compound  symmetry  case  functional  remark  result  measured
Sc-Pt-Pd compound Sc5PtPd2  Fmmm, No. 69  -  SOGGA11  -  density of states within about 0.4 eV of the Fermi level 1.098 states/eV per atom  -
ordered Ta0.75Nb0.25Co3  Cmmm, No. 65  -  PBEsol  -  density of states within about 0.4 eV of the Fermi level 1.078 states/eV per atom  -
TiMnIr2Co2Al2  P-4m2, No. 115  neutral cobalt-on-titanium antisite, 32-atom supercell  OFR2  -  density of states within about 0.4 eV of the Fermi level 0.382 states/eV per atom; spin polarisation near the Fermi level 37.06 %; net spin moment of the cell 23.06 μB; largest spin moment on one atom 3.270 μB  -
D022 TaPd3  I4/mmm, No. 139  scandium substituting for tantalum, x_Sc = 11.1%  r²SCAN  -  density of states within about 0.4 eV of the Fermi level 0.361 states/eV per atom  -
SrHf2N3 (strontium hafnium nitride)  Immm, No. 71  neutral hafnium self-interstitial, 30-atom supercell  r2SCAN+SOC  -  density of states within about 0.4 eV of the Fermi level 0.256 states/eV per atom  -
Pt5GaP (platinum gallium phosphide)  P4/mmm, No. 123  cadmium substituting for gallium, 1 in every 4 substituted  r²SCAN  -  density of states within about 0.4 eV of the Fermi level 0.230 states/eV per atom  -
D019 Ti3In  P63/mmc  Mn substituting for In, 1 in 6  PBEsol  doubtful: the average over energy may be far from the value at the Fermi level itself, and can even change the other way  density of states within about 0.4 eV of the Fermi level 1.269 states/eV per atom  -
Pd-In compound Pd3In  Pm-3m, No. 221  germanium substituting for indium, 1 in every 8 substituted  LDA (VWN)  -  density of states within about 0.4 eV of the Fermi level 0.760 states/eV per atom  -
LaY2AlC (lanthanum yttrium aluminum carbide)  P2/m, No. 10  -  r2SCAN+SOC  -  density of states within about 0.4 eV of the Fermi level 0.458 states/eV per atom  -
Ti-Ta-In compound Ti3TaIn2  P4/mmm, No. 123  -  r²SCAN  -  density of states within about 0.4 eV of the Fermi level 0.793 states/eV per atom  -
La2Pd2PAsO2  P4mm, No. 99  tin substituting for arsenic, 1 in every 4 substituted  r²SCAN  -  density of states within about 0.4 eV of the Fermi level 0.344 states/eV per atom  -
A15 Nb3Sn  -  germanium substituting for niobium, 1 in every 24 substituted  r2SCAN+rVV10  -  density of states within about 0.4 eV of the Fermi level 0.866 states/eV per atom  -
SrPt5Sb (strontium platinum antimonide)  P-1, No. 2  -  HISS  -  density of states within about 0.4 eV of the Fermi level 0.457 states/eV per atom  -
ordered Ta0.5Nb1.5IrAl3  P3m1, No. 156  -  r²SCAN  -  density of states within about 0.4 eV of the Fermi level 0.511 states/eV per atom; energy of mixing from Ta2IrAl3 and Nb2IrAl3 in the P63/mmc structure 0.933 meV/atom  -
FeZnO3  R-3  -  r²SCAN  -  density of states within about 0.4 eV of the Fermi level 0.327 states/eV per atom; spin polarisation near the Fermi level 95.46 %; largest spin moment on one atom 3.376 μB  -
La-Ru-Au compound La5Ru2Au  Fmmm, No. 69  -  v2-sregTM  -  density of states within about 0.4 eV of the Fermi level 0.946 states/eV per atom  -
Hf2Si (hafnium silicide)  I4/mcm, No. 140  rhodium substituting for silicon, 1 in every 8 substituted  PBEsol  -  density of states within about 0.4 eV of the Fermi level 0.667 states/eV per atom  -
Ta2PdSe6 (tantalum palladium selenide)  C2/m, No. 12  neutral palladium-site vacancy, 45-atom supercell  r2SCAN+rVV10  -  density of states within about 0.4 eV of the Fermi level 0.246 states/eV per atom  -
NbMo6  R-3  neutral Nb vacancy, 35-atom cell  r²SCAN  -  density of states within about 0.4 eV of the Fermi level 0.595 states/eV per atom  -
V3AlC2 (vanadium aluminum carbide)  P63/mmc, No. 194  boron substituting for carbon, 1 in every 16 substituted  PBEsol  -  density of states within about 0.4 eV of the Fermi level 0.487 states/eV per atom  -
Pd-Au compound PdAu3  Pmm2, No. 25  -  HSE06  -  density of states within about 0.4 eV of the Fermi level 0.253 states/eV per atom  -
Ag2Ti2HfS6 (silver titanium hafnium sulfide)  P-31m, No. 162  -  SCAN+rVV10  -  density of states within about 0.4 eV of the Fermi level 0.564 states/eV per atom  -
TaWSi4 (tantalum tungsten silicide)  C2/m, No. 12  germanium substituting for silicon (next to 5 Si, 4 Ta and 1 W), 1 in every 24 substituted  r2SCAN+SOC  -  density of states within about 0.4 eV of the Fermi level 0.232 states/eV per atom  -
Mn3IrSi (manganese iridium silicide)  P213, No. 198  -  r²SCAN  -  density of states within about 0.4 eV of the Fermi level 0.470 states/eV per atom; spin polarisation near the Fermi level -19.97 %; largest spin moment on one atom 3.929 μB  ordered moment 2.97 μB (for Mn, 10 K, neutron powder diffraction)